Calculated properties

| Compound | Space group | Functional | Result | measured |
|---|---|---|---|---|
| Pd9 Pt1 V2 | P4/mmm | r2SCAN | nearest neighbours (V–Pd) 2.66 Å; nearest neighbours (Pd–Pd) 2.72 Å; nearest neighbours (Pd–Pt) 2.74 Å | - |
| yellow-phase CsSnI3 | Pnma | r2SCAN+rVV10 | volume 43.4 Å³ per atom | volume = 43.59 Å³/atom (300 K, diffraction) |
| Cd2 Sr1 | Imma | r2SCAN | formation energy -0.38 eV per atom | - |
| P3 Pt4 Sr2 | I-4m2 | r2SCAN | shear modulus 35.9 GPa; Young's modulus 98.5 GPa; Poisson ratio 0.37; density 10.3 g/cm³; hydrostatic bulk modulus 127 GPa; universal anisotropy index 2.7 | - |
| La2 Li1 O6 Pd1 | P21/c | r2SCAN | formation energy -2.38 eV per atom | - |
| Cs2 F5 O1 Rb1 Zr1 | I4mm | r2SCAN | mean electron effective mass 0.51 electron masses | - |
| Ag1 Bi1 In1 | Immm | r2SCAN+rVV10 | band centre from the Fermi level (filled shells, Bi 6s) -10.78 eV; electrons per atom (filled shells, Bi 6p) 3.2; band centre from the Fermi level (filled shells, Bi 6p) -2.75 eV | - |
| (NH4)2CrCl5·H2O | Pnma | r2SCAN+U+rVV10 | electrons per atom (filled shells, N 2p) 4.2; band centre from the valence band top (filled shells, N 2p) -7.41 eV; electrons per atom (filled shells, H 1s) 0.4; band centre from the valence band top (filled shells, H 1s) -7.45 eV; electrons per atom (filled shells, Cr 3d) 4.2; band centre from the valence band top (filled shells, Cr 3d) -1.88 eV | - |
| Li1 O8 Tb1 W2 | P2/c | r2SCAN | electron mass (along b) 3.6 m_e; electron mass (at 2° from the normal to the bc plane) 4.7 m_e; electron mass (at 2° from c) 12 m_e | - |
| Ag5 Ba2 La1 S6 | C2/m | r2SCAN | bulk over shear modulus 2.40; longitudinal sound speed 3.88 km/s; transverse sound speed 2.01 km/s; mean sound speed 2.25 km/s; Debye temperature 232 K; minimum lattice thermal conductivity 0.53 W/(m K) | - |
| BaCa3Rh | Imm2 | r2SCAN | permittivity at 633 nm (ε1) -3.6; permittivity at 633 nm (ε2) 9.1 | - |
| Ca4PdAg | P4/mcc | r2SCAN | formation energy -0.36 eV per atom | - |
| Fe2 Ra1 Se4 | I4/m | r2SCAN+rVV10 | distance to the next valence band of its spin 0.28 eV | - |
| Sc7CI12 | R3 | r2SCAN+rVV10 | bulk modulus 22 GPa | - |
| Ag2 Au2 Mg7 | Imm2 | r2SCAN | reflectance (450 nm) 70 %; reflectance (550 nm) 72 %; reflectance (633 nm) 71 %; reflectance (650 nm) 72 % | - |
| Fe2 Ni9 Zn1 | P4/mmm | r2SCAN | resistivity times mean free path along worst axis 11.3 ×10⁻¹⁶ Ω m²; spin polarisation of current 72 % | - |